Crystal	Space group	Method	Result	experimental value
hexagonal ThAl$_2$C	P6$_3$/mmc	DFT-PBE	volume 19 Å^3/atom	-
tetragonal Ba$_2$CoN$_2$	I4/mmm	DFT-PBE	maximum local magnetic moment 0.75 μB; magnetization 0.00 T; absolute value of the spin polarization at E$_F$ 0.0 %; energetic preference for ferromagnetism over the lowest-lying alternative ordering -0.5 meV per magnetic atom	-
chromium(III) vanadate-III	-	r²SCAN+rVV10	theoretical band gap E$_g$ 2.0 eV	band gap = 2.62 eV (orthorhombic CrVO4-type (phase III), powder, 300 K, optical absorption)
tetragonal Cs$_4$RhSbCl$_{12}$	P4/mmm	r²SCAN+rVV10	heat of formation -1.7 eV per atom	-